Task: estimate the PET-OMat-S+D3(BJ) (machine-learned potential) result for rutile SnO2 (P42/mnm).
Answer: average κL at 300 K 38.01 W m⁻¹ K⁻¹, phonon thermal conductivity κph in the plane normal to c at 300 K 31.33 W m⁻¹ K⁻¹, lattice thermal conductivity parallel to c (300 K) 51.37 W m⁻¹ K⁻¹ and direction-averaged lattice contribution to the thermal conductivity at 300 K with every element isotopically pure 40.15 W m⁻¹ K⁻¹
In the lab, it shows a thermal conductivity of 31.1 W/(m K) (ceramic, 315 K, 98 wt% SnO2, bulk density 6.5 g/cm3), a thermal conductivity of 55 W/(m K) (rutile, in the basal plane) and a thermal conductivity of 98 W/(m K) (along c, 300 K).

Task: estimate the PET-MAD-S 1.6 (machine-learned potential) result for InAl2PAs2 (#156) (under uniaxial strain of -1% in the [0001] direction).
Answer: average κL at 300 K 21.91 W m⁻¹ K⁻¹, phonon thermal conductivity κph in the plane normal to c at 300 K 25.99 W m⁻¹ K⁻¹, lattice thermal conductivity parallel to c (300 K) 13.74 W m⁻¹ K⁻¹ and direction-averaged lattice contribution to the thermal conductivity at 300 K with every element isotopically pure 21.93 W m⁻¹ K⁻¹

Task: estimate the r²SCAN result for CaSnTeO6 (#149) (remark: doubtful).
Answer: average κL at 300 K 9.872 W m⁻¹ K⁻¹ and phonon thermal conductivity κph in the plane normal to c at 300 K 12.31 W m⁻¹ K⁻¹

Task: estimate the PET-OMAD-S (machine-learned potential) result for AlB2N3 (#44) (under uniaxial strain of -1.5% in the [010] direction).
Answer: average κL at 300 K 140.5 W m⁻¹ K⁻¹ and direction-averaged lattice contribution to the thermal conductivity at 300 K with every element isotopically pure 148.8 W m⁻¹ K⁻¹

Task: estimate the PET-MAD-S 1.6 (machine-learned potential) result for α-magnesium sulfate.
Answer: average κL at 300 K 5.467 W m⁻¹ K⁻¹ and direction-averaged lattice contribution to the thermal conductivity at 300 K with every element isotopically pure 5.509 W m⁻¹ K⁻¹

Task: estimate the PET-OMat-S (machine-learned potential) result for zinc telluride (P = 4 GPa).
Answer: average κL at 300 K 17.46 W m⁻¹ K⁻¹ and direction-averaged lattice contribution to the thermal conductivity at 300 K with every element isotopically pure 18.37 W m⁻¹ K⁻¹
Measurements on ZnTe (F-43m) at ambient pressure find a thermal conductivity of 0.18 W/(cm K) (300 K, lattice part).

Task: estimate the PET-OMAD-S (machine-learned potential) result for the Ca-Mg-Bi compound CaMg2Bi2 (#164) ((0001) biaxial strain, ε = +0.75%).
Answer: average κL at 300 K 3.451 W m⁻¹ K⁻¹, phonon thermal conductivity κph in the plane normal to c at 300 K 3.473 W m⁻¹ K⁻¹, lattice thermal conductivity parallel to c (300 K) 3.406 W m⁻¹ K⁻¹ and direction-averaged lattice contribution to the thermal conductivity at 300 K with every element isotopically pure 3.465 W m⁻¹ K⁻¹
Experiment gives unstrained CaMg2Bi2 (P-3m1) a thermal conductivity of 2.91 W/(m K) (polycrystal, 295 K, less the electrons' part, measured total less Wiedemann-Franz electronic part).

Q: What does r²SCAN give for antifluorite sodium selenide?
A: The average κL at 300 K is 5.475 W m⁻¹ K⁻¹ and the direction-averaged lattice contribution to the thermal conductivity at 300 K with every element isotopically pure is 5.545 W m⁻¹ K⁻¹.

Task: estimate the PET-OMat-S (machine-learned potential) result for ordered Ga0.5Al0.5N (#166) (under uniaxial strain of +0.8% in the [11-20] direction).
Answer: average κL at 300 K 12.41 W m⁻¹ K⁻¹, phonon thermal conductivity κph in the plane normal to c at 300 K 12.68 W m⁻¹ K⁻¹, lattice thermal conductivity parallel to c (300 K) 11.88 W m⁻¹ K⁻¹ and direction-averaged lattice contribution to the thermal conductivity at 300 K with every element isotopically pure 12.47 W m⁻¹ K⁻¹

Task: estimate the r²SCAN result for Cd3MgSeTe3 (R3m) (remark: doubtful).
Answer: average κL at 300 K 3.963 W m⁻¹ K⁻¹, phonon thermal conductivity κph in the plane normal to c at 300 K 4.351 W m⁻¹ K⁻¹, lattice thermal conductivity parallel to c (300 K) 3.187 W m⁻¹ K⁻¹ and direction-averaged lattice contribution to the thermal conductivity at 300 K with every element isotopically pure 4.026 W m⁻¹ K⁻¹

Q: What does PET-OMat-S (machine-learned potential) give for AlSb (F-43m) (+2.4% biaxial strain in the (110) plane)?
A: The average κL at 300 K is 39.47 W m⁻¹ K⁻¹ and the direction-averaged lattice contribution to the thermal conductivity at 300 K with every element isotopically pure is 41.49 W m⁻¹ K⁻¹.
Experiment gives AlSb (F-43m) a thermal conductivity of 60 W/(m K) (298 K, undoped).

Task: estimate the r²SCAN result for tetragonal strontium tungstate.
Answer: average κL at 300 K 3.078 W m⁻¹ K⁻¹, phonon thermal conductivity κph in the plane normal to c at 300 K 3.186 W m⁻¹ K⁻¹, lattice thermal conductivity parallel to c (300 K) 2.863 W m⁻¹ K⁻¹ and direction-averaged lattice contribution to the thermal conductivity at 300 K with every element isotopically pure 3.091 W m⁻¹ K⁻¹
When it is measured, the thermal conductivity is 3 W/(m K) (single crystal, 298 K), the thermal conductivity is 3.133 W/(m K) (in the basal plane, 303.15 K, laser flash diffusivity with DSC specific heat) and the thermal conductivity is 2.948 W/(m K) (along c, 303.15 K, laser flash diffusivity with DSC specific heat).

Q: What does r²SCAN give for the potassium lithium cadmium selenide KLiCdSe2 (#156)?
A: The average κL at 300 K is 1.942 W m⁻¹ K⁻¹, the phonon thermal conductivity κph in the plane normal to c at 300 K is 2.348 W m⁻¹ K⁻¹, the lattice thermal conductivity parallel to c (300 K) is 1.129 W m⁻¹ K⁻¹ and the direction-averaged lattice contribution to the thermal conductivity at 300 K with every element isotopically pure is 1.967 W m⁻¹ K⁻¹.

Task: estimate the PET-OMat-S+D3(BJ) (machine-learned potential) result for CaAl2C2 (P-3m1) (at 2 GPa).
Answer: average κL at 300 K 31.62 W m⁻¹ K⁻¹, phonon thermal conductivity κph in the plane normal to c at 300 K 36.74 W m⁻¹ K⁻¹, lattice thermal conductivity parallel to c (300 K) 21.39 W m⁻¹ K⁻¹ and direction-averaged lattice contribution to the thermal conductivity at 300 K with every element isotopically pure 32.51 W m⁻¹ K⁻¹

Task: estimate the PET-OMAD-S (machine-learned potential) result for molybdenum dinitride (#194).
Answer: average κL at 300 K 99.68 W m⁻¹ K⁻¹, phonon thermal conductivity κph in the plane normal to c at 300 K 93.03 W m⁻¹ K⁻¹, lattice thermal conductivity parallel to c (300 K) 113.0 W m⁻¹ K⁻¹ and direction-averaged lattice contribution to the thermal conductivity at 300 K with every element isotopically pure 137.7 W m⁻¹ K⁻¹

Task: estimate the PET-MAD-S 1.6 (machine-learned potential) result for ordered Ge0.5Si0.5O2 (#65) ((001) biaxial strain, ε = -1%).
Answer: average κL at 300 K 55.26 W m⁻¹ K⁻¹ and direction-averaged lattice contribution to the thermal conductivity at 300 K with every element isotopically pure 58.28 W m⁻¹ K⁻¹